Calculated properties

compound	symmetry	case	functional	remark	result	expt.
tetradymite-type Sb2Te2Se	No. 166	-	vdW-DF3-opt2	-	volume 30.7 Å³/atom	volume 30.32 Å³/atom (302 K, diffraction)
FeOCl-type zirconium chloronitride	-	-	DFT-HSE06	-	calculated band gap 2.89 eV	ZrNCl (R-3m): band gap 2.5 eV
PtLi8O6	No. 148	-	DFT-r2SCAN	-	density 4.59 g/cm³; energy above competing phases -9 meV/atom; cohesive energy 4.15 eV/atom	-
TaGaMg2O6	No. 146	-	DFT-r2SCAN	-	mean electron mass 1.13 m_e	-
AuRbBrCl2	No. 12	-	r2SCAN+rVV10 with independent particles and HSE06's gap, where absorption reaches 1 per μm	by direct transitions alone, 0.09 eV above the indirect gap	photon energy at which absorption reaches 1 per μm 1.22 eV	-
Ge3Te2Se	No. 156	-	r2SCAN+D4	-	energy of formation -0.08 eV/atom	-
Sr2H3I	No. 164	-	r2SCAN+rVV10	without LO-TO splitting	top optical phonon 983 cm-1	-
PdLi	No. 187	-	DFT-r2SCAN	-	phonon-limited resistivity at 300 K along the best direction 2.24 μΩ cm; ratio of the highest to the lowest resistivity by direction 4.23; phonon-limited resistivity at 77 K by Ziman's formula in r2SCAN 0.47 μΩ cm; rise of the phonon-limited resistivity with temperature at 300 K in r2SCAN 0.37 % per K; Drude lifetime of the electrons at 300 K in r2SCAN 41.5 fs; plasma energy in r2SCAN 6.26 eV	-
Zr3Ti2Sn3	P63/mcm	-	DFT-PBEsol	-	energy of formation -0.60 eV/atom	-
BeN2H4	No. 122	-	DFT-HSE06	-	calculated band gap 5.13 eV	-
AcB6	No. 221	species: O2	DFT-r2SCAN	-	energy given off on taking up O2 8.86 eV per molecule; mass that the first step takes up as O2 21.0 %	-
Zn3CdS4	No. 215	-	derived from HSE06 and from r2SCAN's bands fitted to HSE06's (with spin-orbit coupling)	-	calculated band gap with spin-orbit coupling 2.92 eV	Cd0.25Zn0.75S (alloy, P63mc): band gap 3.2 eV (film, optical absorption)
TeCl4 (tellurium(IV) chloride)	No. 43	-	DFT-r2SCAN	-	electronic permittivity by r2SCAN 4.05	-
Na5Ir2HF12	No. 5	-	DFT-r2SCAN	-	highest vibration at Γ, without the longitudinal shift 1395 cm⁻¹; frequency of the strongest infrared line 1072 cm⁻¹; share of the strongest infrared line in the strength of all 56 %; strength of the strongest infrared line 5233 km/mol per formula unit; strength per volume of all the infrared lines 36.10 km/mol per Å³	-
ZnLi3SbO5	No. 8	-	DFT-r2SCAN	-	volume 9.6 Å³/atom	-
Ga2PdCa	No. 63	-	DFT-r2SCAN	-	density 6.27 g/cm³; energy above competing phases 6 meV/atom; cohesive energy 3.67 eV/atom; states at Fermi level 0.42 per eV per atom	-
ICl (iodine(I) chloride)	No. 14	-	r2SCAN+D4	-	energy of formation -0.24 eV/atom	formation enthalpy -8.44 kcal/mol (α, 298 K)
MgCs4Ge3Cl12	No. 160	-	r2SCAN+rVV10	-	hydrostatic piezoelectric coefficient 53.0 pC/N; least principal strain coefficient in a field along the polar axis 13.4 pC/N; largest piezoelectric shear coefficient 64.2 pC/N; largest coupling of a shear thickness vibration 21.2 %	-
Th3P4-type La3Te4	-	-	DFT-r2SCAN	-	volume 32.8 Å³/atom	volume 31.79 Å³/atom (diffraction)
CaLi4Sb2	No. 194	temperature: 600, bands: hse06, doping: 20	r2SCAN's bands fitted to HSE06's (with spin-orbit coupling)	-	band gap of the bands used, in HSE06 with spin-orbit coupling, negative for an overlap 0.74 eV	-
CdBaTe2	No. 62	-	DFT-r2SCAN	-	density 5.54 g/cm³; energy above competing phases 48 meV/atom; cohesive energy 3.21 eV/atom	-
OsCaSi	No. 129	-	DFT-r2SCAN	-	density 7.07 g/cm³; energy above competing phases -31 meV/atom; cohesive energy 5.50 eV/atom; states at Fermi level 0.38 per eV per atom	-
Cu3NiYLu5	No. 99	-	DFT-r2SCAN	-	states at Fermi level 0.704 per eV per atom	-
baddeleyite titanium(IV) oxide	-	-	DFT-r2SCAN	-	electronic permittivity 6.94	TiO2 (rutile, P42/mnm): electronic permittivity 7.37 (weighted mean over directions)